Calculated properties

HSE03 run on zinc blende boron nitride finished: calculated electronic band gap = 5.5 eV [observed: band gap = 6.4 eV (zincblende, 300 K)]
DFT (LDA) run on BiPb₂NbO₆ (Amm2) finished: calculated electronic band gap = 1.5 eV
r2SCAN+rVV10 run on VSSe (P6̄m2), under biaxial strain of +2% in the (0001) plane finished: calculated electronic band gap = 0.0 eV
DFT-PBE run on MgZnO₂ (P3m1), -1% strain applied along the [0001] axis finished: calculated electronic band gap = 1.8 eV [observed: MgZnO2 (alloy, P63mc): band gap = 4.5 eV (film)]
DFT-PBEsol run on NbSnS₂ (P6₃/mmc), at p = 1.5 GPa finished: calculated electronic band gap = 0.0 eV
DFT (LDA) run on 1T-HfS2 (P-3m1), -3% biaxial strain in the (0001) plane finished: calculated electronic band gap = 0.4 eV [observed: unstrained HfS2 (CdI2-type layered hexagonal, P-3m1): band gap = 2.01 eV (single crystal, 300 K, optical absorption)]
DFT-PBEsol run on cubic AlLaO3 (Pm-3m), +3% uniaxial strain along [110], other dimensions held finished: calculated electronic band gap = 3.2 eV [observed: unstrained AlLaO3 (rhombohedral perovskite, R-3c): band gap = 5.5 eV (single crystal, 300 K, VUV optical absorption)]
DFT-PBE run on Sn5STe4 (I4/mmm), +1% biaxial strain in the (001) plane finished: calculated electronic band gap = 0.0 eV
AM05 run on TaTiNb₂Cu₄ (P4mm), at p = 16 GPa finished: calculated electronic band gap = 0.0 eV
DFT-PBE run on Ti₂CTe₂ (I4/mmm) finished: calculated electronic band gap = 0.0 eV
rev-vdW-DF2 run on TaNbO₄ (Pmmm), +0.5% strain applied along the [010] axis finished: calculated electronic band gap = 0.0 eV
PBEsol0 run on geikielite (MgTiO3) (R-3) finished: calculated electronic band gap = 6.0 eV [observed: band gap = 3.7 eV (298 K)]
DFT-PBEsol run on HfTa₂NbN₄ (Cmmm), at p = 6 GPa finished: calculated electronic band gap = 0.0 eV
HSE06@PBE run on cubic perovskite lead metastannate finished: calculated electronic band gap = 3.4 eV [observed: PbSnO3 (Fd-3m): band gap = 2.8 eV (powder, UV-vis diffuse reflectance)]
DFT-PBEsol run on Pb₆ZnSe₇ (R3̄m), +2.4% strain applied along the [0001] axis finished: calculated electronic band gap = 0.0 eV
DFT-PBE run on Lu2O3 (R-3c) finished: calculated electronic band gap = 4.5 eV [observed: Lu2O3 (Ia-3): band gap = 5.5 eV (optical edge)]